First-principles data

| Compound | Symmetry | System | Method | Remark | Result | observed |
|---|---|---|---|---|---|---|
| TiCoAg | I4mm | - | BLYP | - | density of states within about 0.2 eV of the Fermi level 0.615 states/eV per atom; mean Fermi velocity 2.590 10⁵ m/s | - |
| GeMoCSn | P-4m2 | - | LDA | doubtful: it includes the strain energy of another functional's geometry | formation energy 0.7 eV/atom | - |
| Ca<sub>3</sub>Mg | P-6m2 | - | BEEF-vdW | - | volume 38 Å³/atom | - |
| HgZn<sub>3</sub>TeS<sub>3</sub> | Cm | - | PBEsol | - | shear modulus (Hill average) 25.29 GPa; Young's modulus (Hill average) 67.07 GPa; highest zone-centre vibration of the computed cell 308.7 cm⁻¹; energy of mixing from HgZn3S4 and HgZn3Te4 in the Cm structure 29.04 meV/atom; Poisson's ratio (Hill average) 0.326; longitudinal speed of sound in a polycrystal 4.157 km/s | - |
| Ti<sub>2</sub>VSi<sub>2</sub> | P4/mbm | - | PBEsol | - | lowest optical phonon at the zone centre (negative if imaginary) 139.8 cm⁻¹ | - |
| Sn<sub>3</sub>Si<sub>6</sub>C | Imm2 | +1% biaxial strain in the (001) plane | PBEsol | - | lattice constant a 3.928 Å; lattice constant b 3.953 Å; lattice constant c 28.04 Å; density 4.093 g/cm³; mean distance to the nearest neighbour 2.344 Å; shortest distance from C to its first shell of neighbours 2.126 Å | - |
| SrNiSi<sub>2</sub> | R-3m | - | r2SCAN+rVV10 | - | volume 19 Å³/atom | - |
| Pb<sub>4</sub>SnSe<sub>5</sub> | C2/m | - | r2SCAN | without LO-TO splitting | highest zone-center phonon 136 cm-1 | Pb0.8Sn0.2Se (alloy, Fm-3m): highest zone-centre phonon = 49 cm⁻¹ (film, 300 K, infrared reflectance) |
| SrSnSeO<sub>6</sub> | P312 | - | PBEsol | - | formation energy -1.6 eV/atom | - |
| In4AlAsP4 | R3m | - | PET-MAD-S 1.6+D3(BJ) (machine-learned potential) | - | elastic constant C44 27.37 GPa; Poisson's ratio (Hill average) 0.299; Vickers hardness (empirical estimate) 4.736 GPa; longitudinal speed of sound in a polycrystal 4.887 km/s; transverse speed of sound in a polycrystal 2.614 km/s; elastic Debye temperature 298.1 K | - |
| Rb2MgCdF6 | Fm-3m | - | vdW-DF-C09 | doubtful | hole mass (harmonic mean over directions) 2.616 m_e | - |
| ScLiGa<sub>2</sub> | R-3m | - | PET-MAD-S 1.6 (machine-learned potential) | - | elastic constant C44 51.56 GPa; Poisson's ratio (Hill average) 0.199; longitudinal speed of sound in a polycrystal 5.304 km/s; transverse speed of sound in a polycrystal 3.250 km/s; elastic Debye temperature 410.7 K | - |
| CaPdAu<sub>6</sub> | I4/mmm | - | HSEsol | - | calculated band gap 0.0 eV | - |
| SrMgGa2 | Fm-3m | - | mBEEF | - | calculated band gap 0.0 eV | - |
| K2Cs2SSe | P4mm | - | PBEsol | - | formation energy -0.9 eV/atom | - |
| InGa<sub>4</sub>P<sub>2</sub>Sb<sub>3</sub> | R3m | at 4 GPa | PET-OMat-S (machine-learned potential) | - | lowest optical phonon at the zone centre (negative if imaginary) 28.93 cm⁻¹ | - |